SnZn₃MgO₆ [R3m, rhombohedral], uniaxial strain ε = +0.5% along [11̄00] by DFT-PBE -> mean atomic volume 12.3 Å³/atom
rhombohedral tin monotelluride by DFT (LDA) -> mean atomic volume 30.4 Å³/atom; vs experimental value: SnTe (Fm-3m): volume = 31.11 Å³/atom (diffraction)
Ga₄PN₃ [P4̄3m, cubic] by PET-OMAD-S (machine-learned potential) -> mean atomic volume 13.3 Å³/atom
VBi₂AsO₈ [I4̄, tetragonal], (110)-plane biaxial strain: -0.8% by DFT-PBE -> mean atomic volume 13.0 Å³/atom